Calculated properties

## NaCuH3 (space group I4/mmm)
anisotropic Eliashberg theory in r²SCAN results
Tc within anisotropic Migdal-Eliashberg theory at the r2SCAN level: 5.0 K

## TiAl3-type Pd$_3$In (space group #139)
anisotropic Eliashberg theory in r²SCAN results
Tc within anisotropic Migdal-Eliashberg theory at the r2SCAN level: 0.0 K

## C1 N1 Nb2 (space group #166)
anisotropic Eliashberg theory in r²SCAN results
Tc within anisotropic Migdal-Eliashberg theory at the r2SCAN level: 9.3 K

## CoCuBe2 (space group I4/mmm)
anisotropic Eliashberg theory in r²SCAN results
Tc within anisotropic Migdal-Eliashberg theory at the r2SCAN level: 0.0 K

## C1 Os1 Tc2 (space group #187)
anisotropic Eliashberg theory in r²SCAN results
Tc within anisotropic Migdal-Eliashberg theory at the r2SCAN level: 0.6 K

## Ti2NbN3 (space group P63/mmc)
anisotropic Eliashberg theory in r²SCAN results
Tc within anisotropic Migdal-Eliashberg theory at the r2SCAN level: 5.1 K

## Tc1 Ti1 (space group #221)
anisotropic Eliashberg theory in r²SCAN results
Tc within anisotropic Migdal-Eliashberg theory at the r2SCAN level: 1.0 K

## B4 Ir3 Rh2 Sr2 (space group #22)
anisotropic Eliashberg theory in r²SCAN results
Tc within anisotropic Migdal-Eliashberg theory at the r2SCAN level: 12.2 K

## Bi1 La6 Pb1 (space group #225)
anisotropic Eliashberg theory in r²SCAN results
Tc within anisotropic Migdal-Eliashberg theory at the r2SCAN level: 7.6 K

## Pd2GaSi (space group Fm-3m)
anisotropic Eliashberg theory in r²SCAN results
Tc within anisotropic Migdal-Eliashberg theory at the r2SCAN level: 5.3 K

## LiNb2Se4 (space group Pnnm)
anisotropic Eliashberg theory in r²SCAN results
Tc within anisotropic Migdal-Eliashberg theory at the r2SCAN level: 10.1 K

## CaPtSi3 (space group I4mm)
anisotropic Eliashberg theory in r²SCAN results
Tc within anisotropic Migdal-Eliashberg theory at the r2SCAN level: 1.8 K
measured: superconducting temperature 2.3 K (from the heat capacity's onset, on a polycrystal with impurity phases)